quaternary Heusler MnCoNiSn [F-43m, no. 216] by AM05 => density of states within about 0.2 eV of the Fermi level 0.874 states/eV per atom, mean Fermi velocity 3.250 10⁵ m/s, spin polarisation near the Fermi level -44.42 %, largest spin moment on one atom 3.318 μB
Bi2OS2 [P4/nmm], +1.5% biaxial strain in the (110) plane by MACE-MPA-0+D3(BJ) (machine-learned potential) (remark: without LO-TO splitting) => top optical phonon 506 cm⁻¹
D03 Mg3Y [Fm-3m] by MS-B86bl => volume 25.0 Å³ per atom
Cs3RbTlBr5 [P1, no. 1] by DFT-r2SCAN (remark: doubtful) => hole mass (harmonic mean over directions) 1.866 m_e
Ga7NSb6 [I-4m2, no. 119], same cell size and shape as Ga7NAs6 by TM => density of states within about 0.4 eV of the Fermi level 0.107 states/eV per atom
GeBi4Te7 [P-3m1, no. 164], [11-20] axis strained uniaxially by -2.4% by DD-r2SCANH => calculated smallest direct gap 0.856 eV [experiment: unstrained GeBi4Te7 (P-3m1): band gap = 0.22 eV (0 K)]
Li2SnGeSe3S [Cm, no. 8] by mBJ => mean electron mass 0.52 electron masses
LiBC [P-6m2, no. 187] by DFT-PBEsol (remark: without LO-TO splitting) => top optical phonon 1181 cm⁻¹ [experiment: LiBC (hexagonal, alternating B-C layers, P63/mmc): highest zone-centre phonon = 1167 cm⁻¹ (single crystal, polarized Raman backscattering)]
CsRb3Cl8 [Cm, no. 8] by DSH => calculated band gap 4.95 eV
CrB-type YSi [Cmcm], -1.5% biaxial strain in the (100) plane by PBEsol+SOC => density of states within about 0.2 eV of the Fermi level 0.522 states/eV per atom, mean Fermi velocity 4.373 10⁵ m/s
NaRhS2 [R-3m, no. 166] by DFT-r2SCAN => mean electron mass 0.31 electron masses
WZnAl2 [I-4m2], +2% biaxial strain in the (001) plane, other dimensions held by DFT-PBEsol => calculated band gap 0.00 eV
Zr4FePd [P4/mmm, no. 123] by DFT-r2SCAN => lowest optical phonon at the zone centre (negative if imaginary) 50.28 cm⁻¹
Ag6TeO6 [R-3, no. 148] by DFT-r2SCAN => hole mass (harmonic mean over directions) 1.430 m_e
PtS [P42/mmc], -3% biaxial strain in the (100) plane by PET-MAD-S 1.6 (machine-learned potential) => volume 18.0 Å³ per atom [experiment: unstrained PtS (P42/mmc): volume = 18.36 Å³/atom (diffraction)]
Ag [Fm-3m] by DFT-r2SCAN => electron-phonon coupling constant λ 0.141, electrons' mean free path at 300 K 49.39 nm [experiment: electron–phonon coupling constant = 0.1 (empirical, from tunnelling, Tc and specific heat)]